Simulation summary

Task: estimate the r2SCAN meta-GGA result for rhombohedral Li2TaNbO6 (space group R3) (+0.8% biaxial strain in the (0001) plane) (remark: doubtful).
Answer: average electron effective mass 1.31 m₀

Q: What does SevenNet-l3i5 (machine-learned potential) give for In3AlO6 (space group R3) (-1.6% biaxial strain in the (0001) plane)?
A: The E(ε) − E(0) is 6.883 meV per atom and the mean biaxial stress (tension positive) is -5.844 GPa.

Measurements on Fe3Al (D03, Fm-3m) at ambient pressure find an ordered moment of 1.46 μB (for Fe, 298 K, A site, neutron diffraction).
Task: estimate the DFT (PBEsol) result for D03-ordered triiron aluminide (at 12 GPa).
Answer: Fermi velocity averaged over the Fermi surface 2.444 10⁵ m/s and maximum local spin moment 2.312 Bohr magnetons

Task: estimate the SevenNet-0+D3(BJ) (machine-learned potential) result for rhombohedral In3GaO6 (space group R-3) (R-3 order with 12% unlike pairs).
Answer: ΔHf -1.72 eV/atom

Q: What does DFT (PBE) give for orthorhombic Co5CuSn2 (space group Pmm2)?
A: The mean atomic volume is 13.3 Å^3/atom.

Task: estimate the DFT (PBEsol) result for In3Ga2AlN6 (space group P3m1) (+1.5% uniaxial strain along [11-20]).
Answer: E(ε) − E(0) 1.705 meV per atom and uniaxial stress σ (positive in tension) 2.832 GPa

Q: What does DFT (PBEsol) give for orthorhombic LaLuO3 (lanthanum lutetium oxide) (space group Pnma) (+2% uniaxial strain along [001])?
A: The mean atomic volume is 14.5 Å^3/atom.

Q: What does DFT (PBE) give for Sn2WO5 (space group C2/m) (on the lattice of Pb2WO5)?
A: The computed band gap Eg is 2.37 eV.

Task: estimate the PET-MAD-S 1.6 (machine-learned potential) result for Ba4PbTi5O15 (space group P4/mmm) (+2.25% biaxial strain in the (001) plane).
Answer: mean atomic volume 13.0 Å^3/atom

Task: estimate the DFT (PBEsol) result for tetragonal Fe2PtNi (space group P4mm) (+1% uniaxial strain along [001]).
Answer: a-axis lattice constant 2.601 Å, unit-cell edge length c 21.67 Å, density 12.42 g/cm3, mean nearest-neighbor separation 2.529 Å, shortest center-to-vertex distance in the Fe coordination polyhedron 2.490 Å and distance from iron to the furthest atom in its first coordination sphere 2.665 Å

When SnSe2 (P-3m1) is measured, the volume is 25.64 Å³/atom (diffraction).
Task: estimate the PBE+D3(BJ) result for 4H-tin diselenide.
Answer: mean atomic volume 25.5 Å^3/atom

Task: estimate the DFT-LDA result for tetragonal CdSnGe2O4 (space group I4mm).
Answer: wavenumber of the lowest-lying optical phonon at the Brillouin zone centre (negative if imaginary) 48.39 1/cm